Computed values

BSi2As [#122]; r²SCAN+D4; cell volume per atom: 16.1 Å³/atom
Cd4Zn3S6Se [#160], -0.5% biaxial strain parallel to (0001); Stillinger-Weber (force field); cell volume per atom: 22.8 Å³/atom
ZrGe [Fm-3m]; SCAN; cell volume per atom: 20.1 Å³/atom
In6P4SbAs [#8], -3% biaxial strain parallel to (010); DFT (r2SCAN); cell volume per atom: 26.6 Å³/atom
lead zirconium oxide (PbZrO3) [#11], at a pressure of 8 GPa; DFT (r2SCAN); cell volume per atom: 13.1 Å³/atom [expt.: PbZrO3 (Pbam) at ambient pressure: volume 14.27 Å³/atom (100 K, diffraction)]
BaCaBiAsO6 [#146]; hybrid DFT (HSE06); cell volume per atom: 13.8 Å³/atom
lutetium copper oxide (LuCuO2) [#166]; DFT (PBEsol); cell volume per atom: 14.3 Å³/atom
LaTiPt2Zn [I-4m2], +0.75% biaxial strain in the (100) plane; SevenNet-l3i5 (machine-learned potential); cell volume per atom: 20.1 Å³/atom
potassium gold silicide (KAuSi2) [#123]; hybrid DFT (HSE06); cell volume per atom: 42.8 Å³/atom
magnesium beryllium zinc telluride (MgBeZn2Te4) [#156]; r²SCAN+D3(BJ)-ATM; cell volume per atom: 27.9 Å³/atom
Pb3SeTe2 [#164]; DFT-LDA; cell volume per atom: 30.6 Å³/atom
Gd-Zn-Al compound GdZn2Al2 [#139]; DFT (r2SCAN); cell volume per atom: 18.4 Å³/atom
sodium silver chloride (Na2AgCl3) [#71], +2% biaxial strain parallel to (001); PBEsol+D3(BJ); cell volume per atom: 20.6 Å³/atom
mercury telluride (HgTe) [#136]; Stillinger-Weber (force field); cell volume per atom: 36.3 Å³/atom [expt.: HgTe (F-43m): volume 33.70 Å³/atom (diffraction)]
HgBe3S2Se2 [#25], -0.8% biaxial strain parallel to (001); LAK; cell volume per atom: 18.7 Å³/atom
zinc molybdenum nitride (Zn3MoN4) [#31], -3% biaxial strain parallel to (001); PET-OMat-S (machine-learned potential); cell volume per atom: 12.0 Å³/atom [expt.: unstrained Zn3MoN4 (Pmn21): volume 12.33 Å³/atom (295 K, diffraction)]